DFT results

NaAg3O2 (Ibam, No. 72); DFT-HSE06; mean atomic volume 16.3 Å3/atom; vs experiment: volume 16.00 Å³/atom (diffraction)
Cu2TeSe2 (C2/m, No. 12); r2SCAN+rVV10; mean atomic volume 20.1 Å3/atom
cubic GaMo4S8; DFT-r2SCAN; mean atomic volume 18.0 Å3/atom; vs experiment: volume 17.77 Å³/atom (diffraction)
LaCoGe2 (Cmcm, No. 63); DFT-r2SCAN; mean atomic volume 19.4 Å3/atom